Computed values

Crystal, Space group, Case, Method, Remark, Result, expt.
Rb2Ca2SbBi, P4mm, -, HISS+SOC, -, elastic constant C33 29.13 GPa; elastic constant C44 6.54 GPa; Poisson's ratio (Hill average) 0.270; longitudinal speed of sound in a polycrystal 2.865 km/s; transverse speed of sound in a polycrystal 1.609 km/s; elastic Debye temperature 153.1 K, -
ScZr2ZnCu2Al3, Amm2, -, PET-OMAD-S (machine-learned potential), without LO-TO splitting, highest zone-center phonon 310 cm⁻¹, -
Ba2AuO2Br, R-3m, -, r2SCAN, -, volume 27.1 Å³ per atom, -
Al5AsSb4, R3m, -, mBJ, -, hole mass (harmonic mean over directions) 0.254 m_e, -
Mg2Hg4Se5Te, P3m1, -, PBEsol, -, shear modulus (Hill average) 13.11 GPa; Young's modulus (Hill average) 35.99 GPa; elastic constant C11 66.99 GPa; elastic constant C12 42.12 GPa; elastic constant C13 33.25 GPa; elastic constant C33 72.02 GPa, -
CdY2Ag, P4/mmm, ε_biax = -2.4% in the (001) plane, r2SCAN, -, calculated band gap 0.00 eV, -
VRuRhPt, Pmmm, -, r2SCAN, -, "density of states within about 0.2 eV of the Fermi level 0.535 states/eV per atom; mean Fermi velocity 5.016 10⁵ m/s; Drude plasma energy (mean over directions) 5.494 eV; resistivity times mean free path, ρλ (mean over directions) 10.05 10⁻¹⁶ Ω m²", -
EuCu2Sn2, C2/m, -, MACE-MPA-0 (machine-learned potential), without LO-TO splitting, highest zone-center phonon 188 cm⁻¹, -
SrAg5, F-43m, -, r2SCAN, -, volume 20.9 Å³ per atom, SrAg5 (P6/mmm): volume = 21.29 Å³/atom (diffraction)
HfNbC2, R-3m, ε_biax = +2% in the (11-20) plane, r2SCAN, -, electron-phonon coupling constant λ 0.758; electrons' mean free path at 300 K 3.942 nm, -
WMoTiC3, P-6, -, r2SCAN, -, lowest optical phonon at the zone centre (negative if imaginary) 154.1 cm⁻¹, -
MgSnPAs, I212121, -, PET-MAD-S 1.6 (machine-learned potential), without LO-TO splitting, highest zone-center phonon 333 cm⁻¹, -
Heusler ZrPd2Al, Fm-3m, "+3% biaxial strain in the (001) plane, other dimensions held", r2SCAN, without LO-TO splitting, highest zone-center phonon 225 cm⁻¹, -
Na2LiCe3S6, C2/m, -, HSE03, -, largest spin moment on one atom 0.981 μB, -
Al4AsSb3, P-4m2, -, r2SCAN, without LO-TO splitting, highest zone-center phonon 354 cm⁻¹, -
Pt4Cu, I4/m, -, MACE-MPA-0 (machine-learned potential), -, volume 15.0 Å³ per atom, -
Ga5In3P8, P3m1, -, HSE06, -, calculated smallest direct gap 1.508 eV, -
LiCu2AsS4, I-42m, -, SevenNet-0 (machine-learned potential), -, formation energy -0.41 eV per atom, -
elemental manganese, R-3m, pressure: 15 GPa, HSE06, -, volume 9.7 Å³ per atom, Mn (I-43m) at ambient pressure: volume = 12.20 Å³/atom (diffraction)
ZnCdSSe, Cm, -, PET-OMat-S (machine-learned potential), -, volume 24.8 Å³ per atom, -
Ta3W2Ru, P4/mmm, -, vdW-DF-C09, -, density of states within about 0.2 eV of the Fermi level 0.567 states/eV per atom, -
beta-gallium mononitride, -, ε_biax = +2.4% in the (110) plane, PBEsol, without LO-TO splitting, highest zone-center phonon 517 cm⁻¹, unstrained GaN (F-43m): highest zone-centre phonon = 552 cm⁻¹
scheelite-type hafnium germanate, -, "+2.4% (001) biaxial strain, out-of-plane dimension fixed", r2SCAN, -, static dielectric constant 17.5, -
NaK2Rb2F5, C2/m, -, r2SCAN+SOC, -, formation energy -2.87 eV per atom, -